First-principles data

Compound & Symmetry & Case & Functional & Remark & Result & experimental value \\
\hline
HgGaSbTe & Pmn21 & - & the study of doping limits (r2SCAN, against HSE06's band edges) & - & EF − EV at the p-type doping limit 0.00 eV & - \\
Sr2AsBr & #166 & - & r2SCANh & - & theoretical energy gap 2.28 eV & - \\
CoO2H & #166 & (01-15) surface plane, non-spin-polarized & r2SCAN & - & specific surface energy 1.28 J/m² & - \\
Ge3TeSe2 & P3m1 & - & HSE06+D3 & - & average volume per atom 24.5 Å³ per atom & - \\
Mn7Si3O14 & #4 & point defect V_Si⁰, under silicon-rich conditions & r2SCAN & - & defect formation energy 5.95 eV & - \\
HgZnS2 & I-42d & - & r2SCAN & - & high-frequency dielectric constant ε∞ (r2SCAN) 7.03 & - \\
Li32Ta31SiO64 & Cm & - & r2SCAN & - & average volume per atom 9.5 Å³ per atom & - \\
Sr4Ti5Si4O22 & #12 & - & HSE06 & - & theoretical direct band gap 3.58 eV & - \\
LaRhCu & Imma & - & revTPSS & - & average volume per atom 17.8 Å³ per atom & - \\
fluorite-type PtAl2 & - & (211) surface plane & r2SCAN & - & specific surface energy 1.63 J/m² & - \\
AuAsI & #2 & point defect V_I⁰, under iodine-rich conditions & r2SCAN+rVV10 & - & defect formation energy 1.94 eV & - \\
Zr2GeN & #194 & (21-30) surface plane & PBEsol & - & electron work function 3.34 eV & - \\
barium strontium titanium oxide BaSrTi2O6 & #107 & - & r2SCANh & - & theoretical direct band gap 3.11 eV; theoretical SOC-corrected band gap 3.11 eV; crystal density 5.60 g/cm^3; formation energy ΔEcp relative to the most competing phases 10 meV atom⁻¹ & BaSrTi2O6 (alloy, Pm-3m): smallest direct gap = 3.96 eV (film, optical transmittance), band gap = 3.46 eV (film, optical absorption edge) \\
rhombohedral C60 polymer (C) & - & - & DD-r2SCANH & - & theoretical energy gap 1.64 eV & C (phase not stated): band gap = 5.4 eV \\
tau-Hf2Ni21B6 & - & - & PBEsol & - & magnetic moment 0.00 Bohr magnetons per atom & - \\
SrCa3La2Sb2O12 & #1 & (1-10) surface plane & r2SCAN+rVV10 & from the mean of two faces 0.4 eV apart; a learned potential puts a cut that couldn't be used 0.18 J/m² lower & electron affinity (semilocal DFT) 0.63 eV; semilocal IP 5.30 eV & - \\
tantalum silicide Ta3Si2 & #127 & - & r2SCAN & - & heat of formation -0.60 eV per atom & - \\
chalcopyrite ZnGeP2 & - & point defect Fe_Ge & r2SCAN, against HSE06's band edges & - & depth of the donor charge transition level from the CBM 1.73 eV; acceptor level above the VBM 0.48 eV; trap depth of the deepest defect level, relative to the nearest band edge 0.56 eV; defect emission peak energy 1.25 eV; classical capture barrier height in the configuration coordinate diagram 5.08 eV & - \\
niobium tin boride Nb2SnB & #194 & (0001) surface plane & r2SCAN & - & E_ads(F) from r2SCAN -2.542 eV & - \\
Rb8Na15AgSb8Se32 & #82 & - & r2SCAN, without spin-orbit coupling, over all directions & - & me* 0.85 m_0 & - \\
Ga5As3Te3 & #25 & - & r2SCAN & - & average volume per atom 26.6 Å³ per atom & - \\
Ca3Pd2 & R-3 & (0001) surface & r2SCAN+rVV10 & - & electron work function 2.81 eV & - \\
rubidium tantalum oxide RbTaO3 & #148 & - & r2SCAN & - & self-trapped electron level depth 1.82 eV; electron self-trapping energy 0.82 eV & - \\
intermetallic TiBi4 & #124 & - & r2SCAN+rVV10 & - & modulus of elasticity in shear 19 GPa; elastic modulus (E) 48 GPa & - \\